[HSE06] ZrMoSi2 (space group Pmm2): density of states within about 0.2 eV of the Fermi level = 0.364 states/eV per atom, mean Fermi velocity = 6.759 10⁵ m/s
[vdW-DF-cx] Ti5Al (space group Cmmm): density of states within about 0.2 eV of the Fermi level = 1.310 states/eV per atom
[r2SCAN+SOC] PtZn3 (space group P63/mmc): density of states within about 0.2 eV of the Fermi level = 0.285 states/eV per atom
[HSE06] Sc5Co4Cu (space group P4/mmm): density of states within about 0.2 eV of the Fermi level = 0.248 states/eV per atom
[HSE06] DyCoSi3 (space group I4mm), constrained to the DyIrSi3 lattice: density of states within about 0.2 eV of the Fermi level = 0.246 states/eV per atom, spin polarisation near the Fermi level = -1.89 %, largest spin moment on one atom = 5.034 μB
[LDA] FeGa2Si (space group P63/mmc): density of states within about 0.2 eV of the Fermi level = 0.410 states/eV per atom
[r2SCAN] Pt3Pd (space group I4/mmm), under biaxial strain of -1.5% in the (001) plane: density of states within about 0.2 eV of the Fermi level = 1.739 states/eV per atom, mean Fermi velocity = 3.312 10⁵ m/s, energy relative to the unstrained cell = 4.524 meV/atom, mean in-plane stress, positive in tension = -3.454 GPa
[WC] BaCuTe2 (space group I-4m2): density of states within about 0.2 eV of the Fermi level = 0.555 states/eV per atom, mean Fermi velocity = 3.913 10⁵ m/s
[LAK] CaYIrRh3 (space group R3m), sheared by +2.4% between the [0001] and [1-100] axes: density of states within about 0.2 eV of the Fermi level = 0.774 states/eV per atom
[r2SCAN+rVV10] HfTiMnAu (space group P4mm), constrained to the HfTiMnNi lattice: density of states within about 0.2 eV of the Fermi level = 0.695 states/eV per atom, mean Fermi velocity = 3.777 10⁵ m/s
[TASK] VCo3Al2 (space group P4/mmm), +2.4% strain along the [001] axis, no transverse cell relaxation: density of states within about 0.2 eV of the Fermi level = 0.552 states/eV per atom, spin polarisation near the Fermi level = 77.61 %, largest spin moment on one atom = 1.082 μB
[HISS+SOC] Ag4SnSb (space group P4/mmm): density of states within about 0.2 eV of the Fermi level = 0.271 states/eV per atom
[TPSS] In4N3As (space group Pmm2): density of states within about 0.2 eV of the Fermi level = 0.098 states/eV per atom
[PBEsol] silver telluride (space group P63/mmc): density of states within about 0.2 eV of the Fermi level = 0.315 states/eV per atom
[BLYP] Ca2AuMg (space group P4/mmm): density of states within about 0.2 eV of the Fermi level = 0.847 states/eV per atom, mean Fermi velocity = 4.625 10⁵ m/s, shear modulus (Hill average) = 18.01 GPa, Young's modulus (Hill average) = 46.28 GPa, elastic constant C11 = 60.90 GPa, elastic constant C12 = 14.56 GPa
[HSE12s] SrCdAg5 (space group I-4m2) (remark: doubtful): density of states within about 0.2 eV of the Fermi level = 0.387 states/eV per atom
[HSE06] Al3Ni2 (space group Immm), under biaxial strain of -2% in the (100) plane (remark: doubtful: it relaxed to a cell whose proportions differ from the given one's by over 8%): density of states within about 0.2 eV of the Fermi level = 0.265 states/eV per atom, energy relative to the unstrained cell = 5.536 meV/atom, mean in-plane stress, positive in tension = -3.607 GPa
[HSE06] MoSi (space group P213): density of states within about 0.2 eV of the Fermi level = 0.476 states/eV per atom
[PBEsol+SOC] ZrTaSi (space group P4/nmm): density of states within about 0.2 eV of the Fermi level = 0.447 states/eV per atom
[LDA (VWN)] ordered SnS0.5Se0.5Te (space group P3m1), under biaxial strain of -2% in the (0001) plane: density of states within about 0.2 eV of the Fermi level = 0.364 states/eV per atom
[WC] ZrSn (space group Cmcm): density of states within about 0.2 eV of the Fermi level = 0.530 states/eV per atom
[r2SCAN] Zr2AuCu (space group Cmmm): density of states within about 0.2 eV of the Fermi level = 0.897 states/eV per atom, mean Fermi velocity = 5.242 10⁵ m/s, Drude plasma energy (mean over directions) = 6.542 eV, resistivity times mean free path, ρλ (mean over directions) = 7.062 10⁻¹⁶ Ω m²
[PBEsol] rock-salt HfN (space group Fm-3m), +0.8% uniaxial strain along [111]: density of states within about 0.2 eV of the Fermi level = 0.301 states/eV per atom, mean Fermi velocity = 10.94 10⁵ m/s, Drude plasma energy (mean over directions) = 9.274 eV, Drude plasma energy (in the basal plane) = 9.239 eV, Drude plasma energy (along c) = 9.341 eV, resistivity times mean free path, ρλ (mean over directions) = 6.517 10⁻¹⁶ Ω m² [expt.: HfN (Fm-3m): plasma energy = 7.3 eV (film, 295 K, Drude-Lorentz fit to published optical spectra), plasma energy = 8.09 eV (film, 295 K, Drude-Lorentz fit to published optical spectra)]
[r2SCAN] fcc iridium (space group Fm-3m), under biaxial strain of +0.8% in the (111) plane: density of states within about 0.2 eV of the Fermi level = 0.909 states/eV per atom, mean Fermi velocity = 7.944 10⁵ m/s, Drude plasma energy (mean over directions) = 10.68 eV, Drude plasma energy (in the basal plane) = 10.68 eV, Drude plasma energy (along c) = 10.68 eV, resistivity times mean free path, ρλ (mean over directions) = 3.762 10⁻¹⁶ Ω m² [expt.: Ir (Fm-3m): product of resistivity and mean free path = 3.8 10⁻¹⁶ Ω m² (film, 295 K, by Fuchs' model, Fuchs-Sondheimer fit of resistivity against thickness)]